Simulation summary

Calculations on CuBiF4 (R-3m) with DFT (r2SCAN) (remark: doubtful) yield a harmonic mean of the directional hole effective masses of 6.665 m_0.
Calculations on cubic diamond (carbon) (-2% isotropic strain within the (001) plane) with DFT (r2SCAN) yield a frequency of the lowest Γ-point optical mode (negative values denote imaginary frequencies) of 1358 cm-1.
Calculations on trigonal ordered In0.5Al0.5Sb (P3m1, no. 156) with PET-OMat-S (machine-learned potential) yield a ΔHf of -0.11 eV per atom.
Calculations on 1T-hafnium disulfide (P-3m1, no. 164) with PBE+D3(BJ) (remark: without LO-TO splitting) yield a highest Γ-point phonon frequency of 333 cm-1. When it is measured, the highest zone-centre phonon is 340.2 cm⁻¹ (1T, 300 K, Raman scattering).
With PET-OMat-S+D3(BJ) (machine-learned potential), we obtain for orthorhombic PHF2 (P212121, no. 19) (pressure: 1.5 GPa) an average volume per atom of 11.6 Å^3/atom.
With DFT (PBE), we obtain for monoclinic Cu2GeO2 (C2/c, no. 15) a ΔHf of -0.67 eV per atom.
With MACE-MPA-0 (machine-learned potential), we obtain for orthorhombic BaSrHf2O6 (Cmmm, no. 65) (uniaxially strained by -1.5% along [100]) a strain-induced change in total energy of 2.548 meV per atom and a uniaxial stress σ (positive in tension) of -3.835 GPa.
With DFT-LDA, we obtain for tetragonal Ba3Fe2O6 (I4/mmm, no. 139) a magnetization M of 0.75 μB per atom.
With DFT (PBE), we obtain for orthorhombic strontium hafnate (SrHfO3) (Imma, no. 74) (-3% isotropic strain within the (001) plane) a d_max from O to its first coordination shell of 2.089 angstrom and an εzz (z normal to the (001) plane) of 1.892 %.
Calculations on gamma-germanium nitride (-1.5% isotropic strain within the (001) plane) with DFT (PBEsol) yield a strain-induced change in total energy of 5.895 meV per atom and an average of the two in-plane principal stresses (tension taken as positive) of -6.434 GPa.
Calculations on orthorhombic ScTaNb2Mn2 (Imm2, no. 44) with DFT (PBEsol) yield a DOS near EF (about ±0.2 eV) of 0.718 states/eV per atom.
Calculations on Ga3PAs2 (P3m1) with GW (G₀W₀@LDA) yield a calculated smallest valence-to-conduction band gap at the same k-point of 1.230 eV.
Calculations on AlInGa2S6 (R3) (+1.5% uniaxial strain along [11-20]) with PBE+D3 yield an effective mass of electrons of 0.10 m_0.
Calculations on tetragonal ordered NaCl0.8I0.2 (P4/mmm, no. 123) with DFT (PBE) yield a ρ_calc of 2.414 g/cm³, a ⟨dNN⟩ of 2.948 angstrom, an a-axis length of 8.443 angstrom, a c-axis length of 3.702 angstrom and an avg. 1NN shell distance (Na site) of 3.041 angstrom.
Calculations on SiO2 (P6222) (+1.5% uniaxial strain along [1-100], other dimensions held) with non-SCC DFTB (tight binding) yield a strain-induced change in total energy of 1.896 meV per atom and a uniaxial stress σ (positive in tension) of 3.122 GPa.
With DFT (PBE), we obtain for trigonal ordered Ga0.125Al0.875N (P3m1, no. 156) (-1.5% isotropic strain within the (0001) plane) an effective mass of electrons of 0.32 m_0.
With MACE-MPA-0 (machine-learned potential), we obtain for cubic K3W4O12 (Im-3m, no. 229) (pressure: 8 GPa) an average volume per atom of 12.8 Å^3/atom.
With RPBE, we obtain for tetragonal ordered Al0.75In0.25 (I4/mmm, no. 139) a DOS near EF (about ±0.2 eV) of 0.466 states/eV per atom and a Fermi velocity averaged over the Fermi surface of 13.90 10⁵ m/s.
Calculations on tetragonal GdRh4In2Ge4 (I-42m, no. 121) with PBE+U yield an average volume per atom of 19.1 Å^3/atom.
Calculations on La2NiO4 (Fmmm) (+4.5% shear strain between [001] and [110]) with DFT (r2SCAN) (remark: doubtful: the cell's symmetry or starting geometry may have kept it from a lower structure) yield a d_max from La to its first coordination shell of 2.839 angstrom.
Calculations on NaCl-type barium sulfide with DFT (r2SCAN) yield an average volume per atom of 33.1 Å^3/atom. In the lab, BaS (Fm-3m) shows a volume of 32.58 Å³/atom (diffraction).
With DFT-LDA, we obtain for a two-dimensional structure of tantalum diselenide (TaSe2) (uniaxial strain of +3% parallel to the shortest primitive vector, no Poisson relaxation) a DOS near EF (about ±0.2 eV) of 0.791 states/eV per atom, a strain-induced change in total energy of 9.397 meV per atom and a 2D uniaxial stress σ (positive in tension) of 2.894 N/m.
With PET-OMat-S (machine-learned potential), we obtain for trigonal GeSi3C3Sn (P3m1, no. 156) (uniaxially strained by +0.8% along [11-20]) an average volume per atom of 14.3 Å^3/atom.
With PET-MAD-S 1.6 (machine-learned potential), we obtain for YSc2InN4 (P2/m) a VRH shear modulus G of 120.6 GPa, a VRH Young's modulus of 294.7 GPa, a ν_VRH of 0.222, a vL (polycrystal) of 7.624 km s⁻¹, a polycrystalline shear wave velocity of 4.559 km s⁻¹ and a Debye temperature (elastic) of 647.0 K.